Simulation summary

AgScTe2 (No. 166) was studied in r2SCAN+rVV10, where its formation energy equals -0.86 eV per atom.
NaGaTeS (No. 46) was studied in r2SCAN+rVV10, where its formation energy equals -0.86 eV per atom.
Within r2SCAN, stannite Cu2ZnSiSe4 is found to have a magnetic moment of 0.00 μB per atom.
Within r2SCAN, NaCaCu2Ge2 (P-3m1) is found to have a magnetic moment of 0.00 μB per atom.
Y6Se5 (No. 12) was studied in r2SCAN, where its share of sunlight that a flat surface absorbs equals 39 %, its plasmonic quality −ε1/ε2 at 633 nm equals 1.05, its reflectance at 633 nm equals 66 %, its transmittance of daylight through a film 10 nm thick equals 55 %, its contrast of the reflectance between polarisations at 633 nm equals 2 points and its mean ε2 of the transitions between bands from 800 to 2500 nm equals 37.1.
Ca2CoGa4Ge2 (I4/mmm) was studied in r2SCAN, where its calculated band gap equals 0.00 eV.
Within HSE06, monoclinic Li2TiO3 is found to have a calculated band gap of 4.76 eV.
Y6Cu3I25 (No. 8) (gap: HSE06, wavelength: 589, thickness: 500) was studied in r2SCAN+rVV10 with independent particles and HSE06's gap, where its absorption coefficient at 589 nm equals 0.51 per μm, its limiting solar efficiency of a film 500 nm thick equals 15.5 % and its electronic permittivity by independent particles equals 4.58.
Within vdW-DF-cx, antifluorite K2O is found to have a volume of 21.5 Å³ per atom. When it is measured, the volume is 22.22 Å³/atom (diffraction).
Within r2SCAN, Ag3Sn2Sb (No. 194) is found to have a mean absorption of a small sphere in water from 700 to 1350 nm of 2.3 μm² per μm³ and a mean absorption of a small sphere in water from 400 to 700 nm of 12.0 μm² per μm³.
Within r2SCAN, Al(N3)Cl2 (No. 2) is found to have an electronic permittivity of 3.10.
Within linear response in r2SCAN, CaYHg2 (No. 225) is found to have an electron-phonon coupling λ in r2SCAN of 0.42.